Simulation summary

Na2HfF6 (sodium hexafluorohafnate) (P321, #150) by r²SCAN → calculated density 4.28 g/cm³, energy above the lowest-energy combination of other phases 24 meV per atom, atomization energy per atom 5.17 eV atom⁻¹
Lu(IO3)(OH)2 (P1) by r2SCAN, static, by perturbation theory → powder-averaged static SHG coefficient 3.72 pm/V, largest zero-frequency second-harmonic coefficient d for co-polarized fields 6.27 pm/V
La2ZnCoO6 (R-3) by r2SCAN+U → E_f -2.59 eV atom⁻¹
KLi2P2 (I4/mmm, #139) by r²SCAN → volume 19.4 Å3/atom
NaMgSb (P4/nmm, #129) by r²SCAN → calculated density 3.41 g/cm³, energy above the lowest-energy combination of other phases -118 meV per atom, atomization energy per atom 2.44 eV atom⁻¹
GaPH3Cl (Cm, #8) by HSE06 → theoretical E_gap 4.21 eV
ZrTiS4 (P2/m, #10) by HSE06 → theoretical E_gap 1.05 eV
ZnI2 (zinc iodide) (P-4m2, #115) by HSE06 → theoretical Eg (direct) 3.46 eV [measured: ZnI2 (I41/acd): band gap 4.75 eV]
Sr2PdO3 (Immm, #71) by r²SCAN → E_f -2.28 eV atom⁻¹
NaI (sodium iodide) (P6_3/mmc, #194) by r²SCAN → electronic dielectric constant 2.70 [measured: NaI (NaCl type, Fm-3m): electronic permittivity 2.91]
ordoñezite (zinc antimonate) by DD-r2SCANH with spin-orbit coupling → theoretical E_gap 3.91 eV [measured: optical gap 3.38 eV (the weak onset of a forbidden direct transition, at an unstated temperature, from a Tauc plot, on a single crystal)]
BiMgO2Cl (Cmcm, #63) by G0W0 from r2SCAN (with r2SCAN's spin-orbit coupling added) → theoretical G0W0+SOC direct band gap 5.37 eV, theoretical Eg,dir − Eg (G0W0+SOC) 0.41 eV
BaIn2Al2 (I4/mmm, #139) by r²SCAN → intrinsic resistivity at 300 K 16.8 uOhm cm
FeHfTe (F-43m, #216) by r2SCAN+rVV10 → volume 18.0 Å3/atom
HoBiThO2 (I4mm), temperature: 300 by r²SCAN → lattice thermal conductivity along the most conductive direction at 300 K (BTE, r2SCAN) 6.16 W/mK, average lattice thermal conductivity κL at 300 K without isotope scattering (Boltzmann transport equation, r2SCAN) 5.20 W/mK, Γ_4ph/Γ_total of heat-carrying phonons at 300 K (r2SCAN, BTE) 8 %, Λ50 at 300 K (phonon BTE, r2SCAN) 19.5 nm
LuYO3 (R3c) by r2SCAN+rVV10 → E_f -3.88 eV atom⁻¹
LiMgPt3Zn (P3m1) by r²SCAN → E_f -0.72 eV atom⁻¹
LiTm2PS2 (P-3m1) by r²SCAN → calculated density 5.96 g/cm³, energy above the lowest-energy combination of other phases 9 meV per atom
Bi2Ga2Te5 (P-3m1, #164) by r2SCAN+D4 → E_f -0.32 eV atom⁻¹
YRh2Zn3 (Pma2) by PBEsol → magnetic moment per atom 0.00 μB/atom
PdAs2O6 (P-31m) by r²SCAN → maximum atomic magnetic moment μ_max 1.36 Bohr magnetons, net magnetization 0.00 T, E(lowest non-FM order) − E(FM) -49 meV per magnetic atom [measured: ordered moment 1.92 μB (for Pd, at 5 K, by neutron diffraction, on a powder)]
CaPt2Zn2 (I4/mmm, #139) by r²SCAN → intrinsic resistivity at 300 K 11.1 uOhm cm
CaMg2As2 (P-3m1, #164) by HSE06+D3 → theoretical E_gap 1.81 eV
CsKCdPb (P2_1/m, #11) by r2SCAN+rVV10 → magnetic moment per atom 0.00 μB/atom
RbNbO3 (rubidium niobate) (R3m, #160) by HSE06 → theoretical E_gap 4.25 eV
LuBr3 (lutetium bromide) (R-3, #148) by a calculation of effective masses (r2SCAN on HSE06+D3's structure, without spin-orbit coupling) → mh* along the lightest direction 0.56 m_e, mh* along the heaviest direction 3.04 m_e, vertical energy spacing from the valence band edge to the next band below 0.18 eV, minimum CB to CB+1 separation ΔE_min around the CBM 0.06 eV, closest approach in energy of the top valence band to the next lower band around the VBM 0.10 eV, average effective mass of the heavier carrier (r2SCAN) 1.42 m_e
CuAlSeS (I2_12_12_1, #24) by HSE06 → theoretical Eg (direct) 2.63 eV
NaAlF4 (sodium tetrafluoroaluminate) (Pnc2, #30) by r²SCAN → electronic dielectric constant 1.86, wavenumber of the softest optical phonon 89 cm-1, highest optical phonon frequency for q → 0 including the nonanalytic term 834 cm-1, reciprocal effective permittivity for polarons (1/ε∞ − 1/ε0) 0.378
Li2BeSbH (P3m1, #156) by HSE06 → E_f -0.31 eV atom⁻¹
TlSe3Cl (P2/c, #13) by r2SCAN+rVV10 → E_f -0.44 eV atom⁻¹
Na2LiBaH4F (I4/mcm, #140) by r2SCAN+rVV10 → volume 13.4 Å3/atom
Cs2ZnNi3S4 (C222, #21) by PBEsol → E_f -0.67 eV atom⁻¹